According to GGA-PBE, HfN₅NbTi₃ [R3m] has a lattice constant a of 3.074 Å, a lattice parameter c of 37.68 Å, a calculated density of 7.837 g cm⁻³ and an average nearest-neighbor distance of 2.157 Å.
According to r2SCAN meta-GGA, Ga2AlSbAs2 [P3m1] (remark: without LO-TO splitting) has a highest Γ-point phonon frequency of 371 cm^-1.
At the GGA-PBEsol level, AlCoCu₂ [P3m1] (at p = 10 GPa) shows an electronic DOS in a window of about ±0.2 eV centered on the Fermi energy of 0.723 states/eV per atom, an average band velocity magnitude at E_F of 3.226 10⁵ m/s, a spin polarisation near the Fermi level of -22.53 % and a highest spin moment of any atom of 0.658 μB.
According to PET-OMAD-S (machine-learned potential), BiSbSe₃ [Cc] (+2% equibiaxial strain in (100), other strain components zero) (remark: doubtful: it relaxed to a cell whose proportions differ from the given one's by over 8%) has an energy relative to the unstrained structure of 4.885 meV/atom and a mean in-plane stress (negative in compression) of 1.282 GPa.
According to GGA-PBEsol, rhombohedral germanium telluride (remark: without LO-TO splitting) has a highest Γ-point phonon frequency of 117 cm^-1. Experimentally, it has a highest zone-centre phonon of 127 cm⁻¹ (rhombohedral ferroelectric, Raman scattering).
According to PBE+D3, Br₄CdHg [P4̄m2] (remark: doubtful: it includes the strain energy of another functional's geometry) has a formation energy per atom of -0.80 eV per atom.
At the GGA-PBEsol level, Cd₂S₆SeTeZn₆ [Pm] shows a lattice constant a of 6.841 Å, a b of 3.954 Å, a lattice parameter c of 13.22 Å, a calculated density of 4.790 g cm⁻³, an average nearest-neighbor distance of 2.374 Å and a lattice angle β of the conventional cell of 99.88 degrees.
At the GGA-PBEsol level, wurtzite GaN [P63mc] (+1% uniaxial strain along [11-20]) shows a static dielectric constant of 10.5. As measured, unstrained GaN (wurtzite, P63mc) has a static permittivity of 8.9.
At the r2SCAN meta-GGA level, Cs₂Pt₃S₂Se₂ [Fmm2] (remark: doubtful: it includes the strain energy of another functional's geometry) shows a formation energy per atom of -0.86 eV per atom.
According to DFT-LDA, rock-salt TiC [Fm-3m] (remark: without LO-TO splitting) has a highest Γ-point phonon frequency of 552 cm^-1.
At the GGA-PBE level, NbTa₅ [Cmmm] shows an electronic DOS in a window of about ±0.2 eV centered on the Fermi energy of 1.290 states/eV per atom.
According to GGA-PBE, CsMn₂O₆Y [P6̄m2] has a computed E_gap of 0.00 eV.
According to GGA-PBEsol, RuW [P4/mmm] has an elastic-constant Debye temperature T_D of 408.1 K.
According to GGA-PBEsol, Cd₂HgS₃ [P3m1] has a second-order elastic constant C33 of 94.61 GPa, a second-order elastic constant C44 of 14.71 GPa, a Poisson's ratio (Voigt–Reuss–Hill average) of 0.373, a polycrystalline longitudinal sound velocity of 3.818 km s⁻¹, a transverse acoustic velocity v_T in polycrystalline form of 1.720 km s⁻¹ and an elastic-constant Debye temperature T_D of 197.3 K.
At the PET-OMat-S (machine-learned potential) level, Ba₃Mn₂N₆Sr₃ [P6̄] shows a bulk modulus B_0 of 35 GPa.
At the GGA-PBE level, Mn₆N₂PdRu [P4/mmm] ((001) plane strained biaxially by -0.75%) (remark: doubtful) shows a lattice strain perpendicular to the (001) planes of 0.406 %.